{"formula": "Rb2NaRhBr6", "case": "film with its surfaces parallel to the (10-10) planes, thickness: approx. 13 Å, indexing: ordered cell, substitution: K for outermost Rb", "xc": "HSE06", "theoretical E_gap [eV]": 3.21}
{"formula": "Mo4Cr5", "sg": "I4/mmm, No. 139", "case": "(110) facet, slab thickness = 6.3 Å", "xc": "LDA", "D(E) averaged from about 0.2 eV below to about 0.2 eV above EF [states/eV per atom]": 1.152}
{"formula": "Nb4W3Mo4", "sg": "C2/m", "case": "(110) surface, 4.4 Å film", "xc": "HSE06", "theoretical E_gap [eV]": 0.00}
{"formula": "SrPt4In", "sg": "F-43m, No. 216", "case": "Al_In center, 1-in-4 replacement", "xc": "LDA", "substitution energy E_sub [eV]": 0.27}
{"formula": "BaY3Ru", "sg": "P6_3/mmc, No. 194", "case": "neutral V_Ru center, periodic cell with 30 atoms", "xc": "PBEsol", "D(E) averaged from about 0.4 eV below to about 0.4 eV above EF [states/eV per atom]": 1.023}
{"formula": "MgHfO3", "sg": "R-3", "case": "neutral Hf interstitial, 40-atom cell, from the pure elements", "xc": "r2SCAN+D3(BJ)", "E_f [eV]": 6.63}
{"formula": "Sc3RuAg2", "case": "(110) film, about 9 Å thick (on the ordered crystal's own axes), with Cd for the outermost Ag", "xc": "PBEsol", "mean NN distance [angstrom]": 2.786, "thickness d from the bottommost to the topmost atom [angstrom]": 7.069, "shortest interatomic distance between a substituted site and the remainder of the film [angstrom]": 2.939}
{"formula": "MgTi4InC2", "sg": "P-6m2, No. 187", "case": "neutral Ti_In center, periodic cell with 32 atoms", "xc": "r2SCAN", "D(E) averaged from about 0.4 eV below to about 0.4 eV above EF [states/eV per atom]": 0.655}
{"formula": "WSSe", "sg": "Pmma, No. 51", "case": "2D slab, 1L nanosheet", "xc": "HSE12s", "theoretical minimum direct energy gap [eV]": 2.042, "hole eff. mass (directional harmonic avg.) [m₀]": 0.369, "lab value": "WSSe (alloy, P63/mmc): optical gap 1.77 eV (1 layer, micro-photoluminescence peak)"}
{"formula": "Hf2Zr2S5Te3", "sg": "Pm", "case": "sheet, 1 layer", "xc": "SCAN+rVV10", "electron affinity (EA) [eV]": 5.16}
{"formula": "Mn2Cr3AlS8", "sg": "R-3m, No. 166", "case": "neutral V_S center (next to 1 Al, 2 Cr and 1 Mn), 28-atom simulation cell, with respect to the elemental phases", "xc": "r2SCAN", "E_f [eV]": 3.92}
{"formula": "BaPbTiSnO6", "sg": "Pmmm, No. 47", "xc": "r2SCAN", "elastic Debye temperature θD [K]": 499.4}